Computed values

- rhombohedral HfSi₃CGe₃ in R3m: GFN1-xTB (tight binding) (remark: without LO-TO splitting) highest phonon wavenumber at q = 0 (without LO–TO splitting) 860 cm⁻¹
- orthorhombic MgHfZnGa in Pmmm: PET-OMat-S (machine-learned potential) Hill shear modulus 51.02 GPa, Hill Young's modulus E_H 127.9 GPa, Poisson's ratio (Hill) 0.254, longitudinal sound velocity v_l (polycrystalline) 4.424 km s⁻¹, aggregate shear-wave velocity V_S 2.541 km s⁻¹, Debye temperature from elastic constants 322.1 K
- CuAu-ordered CuInS₂ in P4̄m2: DFT-r2SCAN theoretical band gap 0.35 eV [measured: CuInS2 (chalcopyrite): band gap 1.5 eV (direct, rounded value)]
- Na2SnAs2 in P-3m1: PET-OMat-S (machine-learned potential) Hill shear modulus 6.77 GPa, Hill Young's modulus E_H 18.82 GPa, elastic stiffness c11 42.89 GPa, elastic stiffness c12 38.76 GPa, elastic stiffness c13 20.34 GPa, elastic stiffness c33 29.56 GPa
- tetragonal GaAl₄As₅ in I4̄m2: WC theoretical band gap 1.41 eV
- rhombohedral Sr₃SeO₆ in R3̄: TM volume 13.9 Å³/atom
- monoclinic Al₂TeS in C2/m: r²SCAN+D3(BJ)-ATM heat of formation -0.70 eV/atom
- tetragonal Ru₃PtGeSi₃ in P4mm: DFT-r2SCAN mean density of states in a window of roughly ±0.2 eV centred on E_F 0.369 states/eV per atom
- monoclinic Zn₃AsI₃ in Pm: PET-OMAD-S (machine-learned potential) volume 30.2 Å³/atom
- orthorhombic IrAg₅ in Cmmm: DFT-HSE06 heat of formation 0.30 eV/atom
- orthorhombic W₄Si₃C in Fmm2: OFR2 heat of formation 0.15 eV/atom
- cubic Te in Pm3̄m: PET-OMAD-S (machine-learned potential) volume 31.1 Å³/atom [measured: Te (P3121): volume 34.00 Å³/atom (diffraction)]
- Pd3CuSn2 in P4/mmm: r²SCAN-L volume 16.9 Å³/atom
- KIF2 in P63/mmc: vdW-DF3-opt1 volume 24.9 Å³/atom
- orthorhombic ZrGeO₄ in Cmmm: SevenNet-l3i5 (machine-learned potential) (remark: without LO-TO splitting) highest phonon wavenumber at q = 0 (without LO–TO splitting) 740 cm⁻¹ [measured: ZrGeO4 (I41/a): highest zone-centre phonon 802 cm⁻¹ (powder, Raman spectroscopy)]
- monoclinic W₄SeS₃Te₄ in Cm: SOGGA hole eff. mass (directional harmonic avg.) 1.249 m₀